When cubic BaZrO₃ (Pm3̄m, no. 221) is calculated with r2SCAN meta-GGA, the cell volume per atom is 14.9 Å³ per atom. Experimentally, it has a volume of 14.73 Å³/atom (diffraction).

We ran r2SCAN+rVV10 on orthorhombic NaAlSiO₄ (Pca2₁, no. 29) and found that its cell volume per atom is 13.1 Å³ per atom. In experiments on it, the volume is 13.26 Å³/atom (diffraction).

When orthorhombic Sc₃Ni₂Zn₃ (Cmcm, no. 63) is calculated with r2SCAN meta-GGA, the cell volume per atom is 16.5 Å³ per atom.

When Ti5Mn7 (P-3m1) is calculated with r2SCAN meta-GGA, the cell volume per atom is 14.3 Å³ per atom.

We ran HSE06 hybrid DFT on cubic MgCr₂S₄ (Fd3̄m, no. 227) and found that its cell volume per atom is 18.8 Å³ per atom.

When anti-Ruddlesden-Popper Sr₄Sb₂O (I4/mmm, no. 139) is calculated with r2SCAN meta-GGA, the cell volume per atom is 30.6 Å³ per atom.

When orthorhombic ZrSn₂Se₄ (Pbam, no. 55) is calculated with r2SCANh, the cell volume per atom is 30.5 Å³ per atom.

We ran r2SCAN+rVV10 on α-Li₂O and found that its cell volume per atom is 8.0 Å³ per atom. In the lab, it shows a volume of 8.26 Å³/atom (diffraction).

When orthorhombic ZnTiN₂ (Pna2₁, no. 33) is calculated with r2SCAN meta-GGA, the cell volume per atom is 12.0 Å³ per atom.

When orthorhombic SrCr₁₀O₁₅ (Cmce, no. 64) is calculated with r2SCAN meta-GGA, the cell volume per atom is 10.4 Å³ per atom. In the lab, it shows a volume of 10.18 Å³/atom (diffraction).

We ran HSEsol on trigonal CaZn₂Sb₂ (P3̄m1, no. 164) and found that its cell volume per atom is 24.9 Å³ per atom. Experiment gives it a volume of 25.50 Å³/atom (diffraction).

We ran HSE06 hybrid DFT on monoclinic Li₂Sr₉Zn₄O₁₄ (C2/m, no. 12) and found that its cell volume per atom is 15.3 Å³ per atom.

When tetragonal Sr₂HgP₂ (I4/mmm, no. 139) is calculated with r2SCAN meta-GGA, the cell volume per atom is 31.1 Å³ per atom.

When monoclinic CuRhTe₄ (P2/m, no. 10) is calculated with r2SCAN0, the cell volume per atom is 25.7 Å³ per atom.

We ran r2SCAN meta-GGA on hexagonal Zr₅Pb₃O (P6₃/mcm, no. 193) and found that its cell volume per atom is 20.5 Å³ per atom.

When Ruddlesden-Popper Sr₃Fe₂O₆ is calculated with HSE06 hybrid DFT, the cell volume per atom is 13.8 Å³ per atom.

We ran HSE06 hybrid DFT on monoclinic Cu₃PSe₃S (Cm, no. 8) and found that its cell volume per atom is 20.0 Å³ per atom.

When cubic KMgBO₃ (P2₁3, no. 198) is calculated with r2SCAN meta-GGA, the cell volume per atom is 13.2 Å³ per atom. When it is measured, the volume is 13.30 Å³/atom (295 K, diffraction).

When orthorhombic CeFeCo (Imma, no. 74) is calculated with r2SCAN meta-GGA, the cell volume per atom is 15.9 Å³ per atom.

When orthorhombic Ta₃Nb₂B₆ (Cmmm, no. 65) is calculated with r2SCAN meta-GGA, the cell volume per atom is 10.7 Å³ per atom.

We ran r2SCAN meta-GGA on VSn2 (Fddd) and found that its cell volume per atom is 20.7 Å³ per atom. When it is measured, the volume is 20.24 Å³/atom (diffraction).

When monoclinic Sr₂GdMoO₆ (P2₁/c, no. 14) is calculated with HSE06 hybrid DFT, the cell volume per atom is 14.1 Å³ per atom.

When monoclinic ordered MgSnAs₀.₅P₁.₅ (C2, no. 5) is calculated with r2SCAN meta-GGA, the cell volume per atom is 25.6 Å³ per atom.

We ran r2SCAN meta-GGA on cubic IrAsTe (P2₁3, no. 198) and found that its cell volume per atom is 19.9 Å³ per atom.

When rocksalt ScN (Fm3̄m, no. 225) is calculated with r2SCAN meta-GGA, the cell volume per atom is 11.4 Å³ per atom. As measured, it has a volume of 11.46 Å³/atom (diffraction).

We ran r2SCAN+U on monoclinic Ba₃Fe₂Ga₂Al₂O₁₂ (P2₁, no. 4) and found that its cell volume per atom is 15.7 Å³ per atom.

We ran r2SCAN meta-GGA on rhombohedral Au₇Tl₂ (R3̄m, no. 166) and found that its cell volume per atom is 21.2 Å³ per atom.

We ran r2SCAN meta-GGA on triclinic ZrWO₄ (P1̄, no. 2) and found that its cell volume per atom is 11.6 Å³ per atom.

When orthorhombic YAlSi (Cmcm, no. 63) is calculated with r2SCAN meta-GGA, the cell volume per atom is 19.6 Å³ per atom. Measurements on it find a volume of 19.57 Å³/atom (diffraction).

When hexagonal Y₃NiAlSe₇ (P6₃, no. 173) is calculated with r2SCAN meta-GGA, the cell volume per atom is 23.4 Å³ per atom.

We ran HSE06 hybrid DFT on rhombohedral Gd₃YO₆ (R3̄, no. 148) and found that its cell volume per atom is 15.6 Å³ per atom.

When Cu(C4H4N2)(NO3)2·2H2O (C2/c) is calculated with r2SCAN+rVV10, the cell volume per atom is 9.2 Å³ per atom.